ScGaO3 (R3c) was studied in GW (G0W0 from PBE), where its calculated band gap equals 5.63 eV.
Within GW (G0W0 from PBE), MoWS$_2$Se$_2$ (No. 156) is found to have a calculated band gap of 1.21 eV. In experiments on MoWS2Se2 (alloy, P63/mmc), the optical gap is 1.74 eV (nanostructure, UV-Vis absorbance).